{"compound": "Co4IrRu2", "space_group": "Cm, no. 8", "method": "SevenNet-0 (machine-learned potential)", "mean atomic volume [Å³/atom]": 13}
{"compound": "Li3Ag4Au4", "space_group": "Cm", "method": "PBEsol", "mean atomic volume [Å³/atom]": 16}
{"compound": "Rb4K2AsBi", "space_group": "P3m1, no. 156", "method": "r2SCAN", "mean atomic volume [Å³/atom]": 46}
{"compound": "germanium disulfide", "space_group": "Fdd2, no. 43", "method": "MACE-MPA-0 (machine-learned potential)", "mean atomic volume [Å³/atom]": 30, "observed": "volume = 24.82 Å³/atom (diffraction)"}
{"compound": "Au5Ag", "space_group": "P-1, no. 2", "method": "r2SCAN", "mean atomic volume [Å³/atom]": 17}
{"compound": "GaSI", "space_group": "Pmn21", "method": "rVV10", "mean atomic volume [Å³/atom]": 30}
{"compound": "Ni3Co4", "space_group": "Immm, no. 71", "method": "PET-OMat-S (machine-learned potential)", "mean atomic volume [Å³/atom]": 11}
{"compound": "RuMg3", "space_group": "I4/mmm, no. 139", "method": "PET-OMat-S (machine-learned potential)", "mean atomic volume [Å³/atom]": 18}
{"compound": "tetragonal Ni2BaP4", "method": "HSE06", "mean atomic volume [Å³/atom]": 17}
{"compound": "PtCo4", "space_group": "I4/m, no. 87", "method": "PBEsol", "mean atomic volume [Å³/atom]": 11}
{"compound": "MgNiSi", "space_group": "Pnma", "method": "r2SCAN", "mean atomic volume [Å³/atom]": 14}
{"compound": "ordered In0.25Al0.75N", "space_group": "R3m, no. 160", "method": "HSE06", "mean atomic volume [Å³/atom]": 12}
{"compound": "AgLaSb2", "space_group": "P4/nmm, no. 129", "method": "MACE-MPA-0 (machine-learned potential)", "mean atomic volume [Å³/atom]": 27}
{"compound": "NiCo2Mo3Si3", "space_group": "P3m1, no. 156", "method": "r2SCAN", "mean atomic volume [Å³/atom]": 14}
{"compound": "In3Tm", "space_group": "Pm-3m, no. 221", "method": "MS0", "mean atomic volume [Å³/atom]": 24, "observed": "volume = 23.72 Å³/atom (diffraction)"}
{"compound": "Cs2Rh2NiS4", "space_group": "Fmmm", "method": "r2SCAN", "remark": "doubtful", "mean atomic volume [Å³/atom]": 26}
{"compound": "Al6PAs5", "space_group": "Cm, no. 8", "method": "PBEsol", "mean atomic volume [Å³/atom]": 23}
{"compound": "orthorhombic VGdO3", "method": "MACE-MPA-0 (machine-learned potential)", "remark": "not the ground state", "mean atomic volume [Å³/atom]": 12}
{"compound": "ordered BaTe0.75Se0.25S", "space_group": "Cm, no. 8", "method": "rev-vdW-DF2", "mean atomic volume [Å³/atom]": 32}
{"compound": "ordered K0.5Na0.5H", "space_group": "P4/mmm, no. 123", "method": "r²SCAN+D3(BJ)", "mean atomic volume [Å³/atom]": 18}
{"compound": "ordered Zn0.2Cd0.2Hg0.6S0.2Te0.8", "space_group": "Cm, no. 8", "method": "r2SCAN", "mean atomic volume [Å³/atom]": 32}
{"compound": "Hg2SnGeAsP3", "space_group": "P1", "method": "r2SCAN", "mean atomic volume [Å³/atom]": 25}
{"compound": "Sc2Ni3SnGe", "space_group": "Pm", "method": "BEEF-vdW", "mean atomic volume [Å³/atom]": 16}
{"compound": "Cu2Ir2S5O", "space_group": "P1, no. 1", "method": "r2SCAN", "mean atomic volume [Å³/atom]": 16}